Q: What does GGA-PBEsol give for Sc3BBi in Pm-3m?
A: The volume is 19.8 Å³ per atom.

Q: What does Tersoff (force field) give for wurtzite gallium nitride in P63mc (7.5 GPa)?
A: The volume is 11.0 Å³ per atom.
In the lab, GaN (P63mc) at ambient pressure shows a volume of 11.52 Å³/atom (diffraction).

Task: estimate the GGA-PBEsol result for AgAl3 in Cmmm.
Answer: volume 16.3 Å³ per atom

Task: estimate the r²SCAN result for Si2CGe in P-4m2 (under uniaxial strain of -1% in the [110] direction).
Answer: volume 15.0 Å³ per atom

Task: estimate the DFT-LDA result for NiCu in Pm-3m.
Answer: volume 10.5 Å³ per atom

Task: estimate the GGA-PBEsol result for bismuth vanadate in P4/nbm (under uniaxial strain of +2.4% in the [100] direction).
Answer: volume 12.6 Å³ per atom
Measurements on unstrained BiVO4 (Pbcn) find a volume of 13.44 Å³/atom (diffraction).

Task: estimate the r²SCAN result for ThCd2 in P6/mmm.
Answer: volume 25.5 Å³ per atom

Q: What does DFT-LDA give for bcc molybdenum?
A: The volume is 15.1 Å³ per atom.
Experiment gives it a volume of 15.59 Å³/atom (diffraction).